First-principles data

face-centered cubic Mo was studied in PBE, where its electronic density of states near the Fermi level (within about 0.2 eV) equals 1.331 states/eV per atom and its avg. Fermi velocity vF equals 5.207 10⁵ m/s. Mn2Ni4InSb (R-3m) (+1% biaxial strain in the (0001) plane, other dimensions held) was studied in PBE, where its calculated energy band gap equals 0.00 eV. MgCNi3 (Pm-3m, #221) (under uniaxial strain of +1.6% in the [001] direction, other dimensions fixed) was studied in PBE, where its electronic density of states near the Fermi level (within about 0.2 eV) equals 0.886 states/eV per atom, its strain energy equals 2.639 meV/atom and its longitudinal stress in uniaxial tension (+) or compression (−) equals 4.676 GPa. Measurements on unstrained GaP (zinc blende, F-43m) find a highest zone-centre phonon of 367 cm⁻¹ (Raman spectroscopy). zinc-blende GaP (F-43m) (+3% shear strain between [110] and [001]) was studied in GFN1-xTB (tight binding) (remark: without LO-TO splitting), where its highest-frequency Γ mode without LO–TO splitting equals 310 cm⁻¹. Within PBE, phenacite-type Ge3N4 (+0.5% (0001) biaxial strain) is found to have a calculated energy band gap of 2.05 eV. Mg2STe (P3m1) was studied in PBEsol, where its lattice constant a equals 4.277 Å, its unit-cell parameter c equals 6.936 Å, its D_calc equals 3.147 g cm⁻³, its mean distance to the closest neighbouring atom equals 2.532 Å, its shortest Te nearest-neighbour distance equals 2.713 Å and its longest Te–neighbour distance in the first coordination sphere equals 2.796 Å. Within PBEsol, Ni4N (Pm-3m, #221) (ε_biax = +1% in the (110) plane, all other strains zero) is found to have an electronic density of states near the Fermi level (within about 0.2 eV) of 1.557 states/eV per atom, a spin polarization P close to the Fermi level of -50.14 %, a maximum local spin moment of 0.677 Bohr magnetons, a strain energy of 2.511 meV/atom and an average in-plane normal stress (+ tensile, − compressive) of 4.931 GPa. PbAg2AsI (P3m1, #156) (-1.5% (0001) biaxial strain) was studied in PBEsol, where its volume per atom equals 26.4 A^3/atom. CuInP2Se6 (P-31c) (+0.75% biaxial strain in the (0001) plane) was studied in PBE+D3(BJ), where its volume per atom equals 23.0 A^3/atom. InHgO2 (P4mm, #99) was studied in PBE+D3(BJ), where its electronic density of states near the Fermi level (within about 0.2 eV) equals 0.354 states/eV per atom. Within LDA, hexagonal diamond Si (P6_3/mmc, #194) (+3% (0001) biaxial strain) is found to have a strain energy of 24.10 meV/atom and an average in-plane normal stress (+ tensile, − compressive) of 6.147 GPa. LuLaSi2O7 (C2, #5) (+2.25% shear deformation between [100] and [010]) was studied in PBE (remark: doubtful), where its directional harmonic mean hole mass ⟨1/mh*⟩⁻¹ equals 1.950 mₑ. Ni3Rb2S4 (Fmmm, #69) (uniaxial [010] strain of -1.5%) was studied in PBEsol, where its electron effective mass equals 1.05 mₑ. Within SevenNet-l3i5+D3(BJ) (machine-learned potential), Ga4TeSe2S (P3m1, #156) is found to have a G_Hill of 10.92 GPa, an E_VRH of 29.07 GPa, a c11 of 62.41 GPa, a c12 of 27.39 GPa, a c13 of 13.88 GPa and a c33 of 37.12 GPa. rock-salt VC (Fm-3m) (at 3 GPa) was studied in PBE (remark: without LO-TO splitting), where its highest-frequency Γ mode without LO–TO splitting equals 552 cm⁻¹. Mg2Cd2S3Te (Pmmm, #47) was studied in PBEsol, where its volume per atom equals 20.8 A^3/atom. Within HSEsol, a two-dimensional (2D) nanosheet of Sc2SSe2 is found to have an IP of 6.97 eV. Within EAM (force field), AlCuNiCo (P4mm, #99) (remark: doubtful: it relaxed to a cell whose proportions differ from the given one's by over 8%) is found to have a G_Hill of 35.07 GPa, an E_VRH of 94.26 GPa, a c11 of 116.8 GPa, a c12 of 94.71 GPa, a c13 of 94.50 GPa and a c33 of 106.2 GPa. Within PET-MAD-S 1.6 (machine-learned potential), Ge9Si7 (Cm) is found to have a volume per atom of 21.6 A^3/atom. Within PBEsol, Si2GeP4 (P2_1/m, #11) is found to have an average distance from the P site to its 3 nearest neighbors of 2.285 Å. Ga3P2Sb (I-4m2) was studied in r2SCAN, where its c33 equals 119.1 GPa, its c44 equals 57.01 GPa, its ν_VRH equals 0.243, its HV (empirical estimate) equals 7.043 GPa, its vL (polycrystal) equals 5.396 km/s and its polycrystalline transverse sound velocity equals 3.145 km/s. Within PET-OMat-S (machine-learned potential), YKO2 (R-3m, #166) is found to have a lowest Γ-point phonon frequency excluding acoustic modes (imaginary reported as negative) of 99.36 cm⁻¹. Sn3Si (P-4m2) (-3% biaxial strain in the (100) plane) was studied in PET-OMAD-S (machine-learned potential), where its volume per atom equals 29.6 A^3/atom. Within SCAN, CrPtO2 (C2/m, #12) (remark: doubtful: it includes the strain energy of another functional's geometry) is found to have a ΔHf of -1.79 eV/atom. Within PBE+U, AlFeLi2O4 (Pc, #7) is found to have a volume per atom of 10.9 A^3/atom. Sn3N4 (P31c) was studied in PET-OMat-S (machine-learned potential), where its volume per atom equals 17.4 A^3/atom. Within PBE, NiPtFe2 (Cmmm, #65) (under uniaxial strain of -3% in the [001] direction, other dimensions fixed) is found to have an electronic density of states near the Fermi level (within about 0.2 eV) of 0.626 states/eV per atom, an avg. Fermi velocity vF of 4.299 10⁵ m/s, a spin polarization P close to the Fermi level of -40.40 %, a maximum local spin moment of 2.705 Bohr magnetons, a strain energy of 15.62 meV/atom and a longitudinal stress in uniaxial tension (+) or compression (−) of -13.52 GPa. NbBiBa2O6 (I4/m, #87) was studied in TPSS (remark: doubtful: it includes the strain energy of another functional's geometry), where its ΔHf equals -2.54 eV/atom. Within vdW-DF-cx, In3P2Sb (C222_1, #20) (remark: doubtful: the gap is so narrow that the bands may be crossed or inverted) is found to have a calculated energy band gap of 0.06 eV. Within PBEsol, Al2Ga5InN8 (I-4m2, #119) (-0.5% (001) biaxial strain) is found to have an electron effective mass of 0.19 mₑ. Within HSE06, a two-dimensional (2D) nanosheet of WSSe (εxx = +1.5%, other strain components zero, x ∥ shortest lattice vector) (remark: doubtful) is found to have an IP of 5.46 eV. Mn6O (P-31m, #162) (uniaxial [0001] strain of +1.5%) was studied in CHGNet 0.3.0 (machine-learned potential) (remark: doubtful: it relaxed to a cell whose proportions differ from the given one's by over 8%), where its strain energy equals 1.727 meV/atom and its longitudinal stress in uniaxial tension (+) or compression (−) equals 3.570 GPa.